Simulation summary

compound & symmetry & expt. & functional & remark & result \\
\hline
CaTi2O4-type MgCr2O4 & - & bulk modulus = 185.4 GPa (with its pressure derivative fixed at 4, by x-ray diffraction under pressure) & r2SCAN+U & - & B0 202 GPa \\
Sn4As3 & R-3m, No. 166 & - & rVV10 & the same as without the splitting, since it is a metal in rVV10 & maximum phonon frequency at Γ with the non-analytical term correction 159 cm⁻¹ \\
cubic RbBH4 & F-43m, No. 216 & - & AM05 & - & polycrystalline shear modulus G 7.05 GPa; isotropic modulus of elasticity E 17.4 GPa; polycrystalline Poisson's ratio ν 0.238; elastic stiffness constant C11 24.9 GPa; elastic stiffness constant C12 4.2 GPa; elastic stiffness constant C13 4.2 GPa \\
rock-salt CsH & - & formation enthalpy = -11.92 kcal/mol, or -0.2585 eV/atom (298 K, reaction calorimetry with HCl) & DFT-r2SCAN & - & formation energy per atom -0.26 eV atom⁻¹ \\